DFT results

compound, symmetry, case, method, remark, result, measured
beta-silicon nitride, -, +1.2% (0001) biaxial strain, DFT (PBEsol), -, min. optical phonon freq. at Γ (imag. as negative) 181.6 cm^-1, -
PZT 50/50, No. 107, +0.75% (001) biaxial strain, DFT (PBEsol), -, min. optical phonon freq. at Γ (imag. as negative) -38.58 cm^-1; average high-frequency dielectric constant 6.917; directionally averaged long-wavelength refractive index 2.630; extraordinary minus ordinary refractive index -0.047, "PbZr0.5Ti0.5O3 (alloy, P4mm): refractive index 2.54 (film, ellipsometry at 633 nm); PbZr0.5Ti0.5O3 (perovskite, P4mm): electronic permittivity 5.64 (film, spectroscopic ellipsometry)"
Nb3Sb, Pm-3n, -3.6% biaxial strain in the (001) plane, DFT (PBE), -, min. optical phonon freq. at Γ (imag. as negative) 97.74 cm^-1, -
ordered Si₀.₅Ge₀.₅, No. 156, "ε_[0001] = -0.75%, uniaxial", PET-OMat-S (machine-learned potential), -, min. optical phonon freq. at Γ (imag. as negative) 46.63 cm^-1, -
ScAl3O6, R3, -, MACE-MPA-0+D3(BJ) (machine-learned potential), -, min. optical phonon freq. at Γ (imag. as negative) 231.0 cm^-1, -
rhombohedral indium(III) oxide, -, +3.6% (0001) biaxial strain, DFT (PBE), -, min. optical phonon freq. at Γ (imag. as negative) 111.1 cm^-1, -
titanium disulfide, No. 164, -, GFN1-xTB (tight binding), doubtful: it relaxed to a cell whose proportions differ from the given one's by over 8%, min. optical phonon freq. at Γ (imag. as negative) 230.5 cm^-1, -
Ge₂Sn₂S₂TeSe, No. 25, -, MACE-MPA-0 (machine-learned potential), -, min. optical phonon freq. at Γ (imag. as negative) -130.4 cm^-1, -
ordered Ta₀.₅Nb₀.₅P, No. 44, -, DFT-LDA, -, min. optical phonon freq. at Γ (imag. as negative) 162.4 cm^-1, -
InBSb₂, No. 160, -, DFT (PBE), -, min. optical phonon freq. at Γ (imag. as negative) 38.76 cm^-1, -
NiCoFeSi₆, No. 44, -, SevenNet-l3i5 (machine-learned potential), -, min. optical phonon freq. at Γ (imag. as negative) 109.7 cm^-1, -
rubidium lead bromide, No. 221, at the lattice parameters of RbCdBr₃, SevenNet-0 (machine-learned potential), -, min. optical phonon freq. at Γ (imag. as negative) -44.62 cm^-1, -
AgInO, No. 123, -, SevenNet-l3i5 (machine-learned potential), -, min. optical phonon freq. at Γ (imag. as negative) -175.7 cm^-1, -
SnAl, No. 187, -, DFT-LDA, -, min. optical phonon freq. at Γ (imag. as negative) 134.9 cm^-1, -
ReW, No. 65, +1% (100) biaxial strain, SevenNet-l3i5 (machine-learned potential), -, min. optical phonon freq. at Γ (imag. as negative) 54.21 cm^-1, -
cubic rubidium selenide, -, -, DFT (PBE), -, min. optical phonon freq. at Γ (imag. as negative) 74.73 cm^-1, -
SnSi3, R3m, -, GFN1-xTB (tight binding), -, min. optical phonon freq. at Γ (imag. as negative) 57.35 cm^-1, -
ordered Sn₀.₁₂₅Si₀.₈₇₅, No. 146, -, GFN1-xTB (tight binding), -, min. optical phonon freq. at Γ (imag. as negative) 66.26 cm^-1, -
Ru3Mo5, C2/m, -, PET-MAD-S 1.6 (machine-learned potential), -, min. optical phonon freq. at Γ (imag. as negative) -66.09 cm^-1, -
Zn₄S₂SeTe, No. 156, -, PET-OMat-S (machine-learned potential), -, min. optical phonon freq. at Γ (imag. as negative) 36.12 cm^-1, -
ordered Mg₀.₅Zn₀.₅O, No. 8, -, DFT-LDA, -, min. optical phonon freq. at Γ (imag. as negative) 105.3 cm^-1, -
PbTiCa₂O₆, No. 225, -, DFT (PBEsol), -, min. optical phonon freq. at Γ (imag. as negative) -238.3 cm^-1; average high-frequency dielectric constant 5.502, -
ordered In₀.₅Ga₀.₅Sb, No. 156, -, PET-OMat-S (machine-learned potential), -, min. optical phonon freq. at Γ (imag. as negative) 31.57 cm^-1, -
AgCsF₂, No. 123, -, PET-MAD-S 1.6 (machine-learned potential), -, min. optical phonon freq. at Γ (imag. as negative) -181.6 cm^-1, -
PbMgGe₂N₄, No. 8, -, SevenNet-0 (machine-learned potential), -, min. optical phonon freq. at Γ (imag. as negative) -89.20 cm^-1, -
barium aluminum tantalate, No. 225, -, DFT (PBE), -, min. optical phonon freq. at Γ (imag. as negative) 139.3 cm^-1, -
ordered Al₀.₅Ga₀.₅, No. 123, pressure: 4 GPa, DFT (PBE), -, min. optical phonon freq. at Γ (imag. as negative) 143.0 cm^-1, -
SnSrTi2O6, P4mm, -, MACE-MPA-0 (machine-learned potential), doubtful: it relaxed to a cell whose proportions differ from the given one's by over 8%, min. optical phonon freq. at Γ (imag. as negative) -56.44 cm^-1, -
4H-silver, No. 194, -, SCC-DFTB (tight binding), -, min. optical phonon freq. at Γ (imag. as negative) 32.49 cm^-1, -
Mg2OsH6, Fm-3m, -, DFT (PBEsol), -, min. optical phonon freq. at Γ (imag. as negative) 180.6 cm^-1; average high-frequency dielectric constant 5.216, -
TiSiO4, P2, -, SevenNet-l3i5 (machine-learned potential), -, min. optical phonon freq. at Γ (imag. as negative) 16.92 cm^-1, -
YSeH, No. 187, "ε_[112̄0] = -1.2%, uniaxial", PET-OMAD-S+D3(BJ) (machine-learned potential), -, min. optical phonon freq. at Γ (imag. as negative) 207.8 cm^-1, -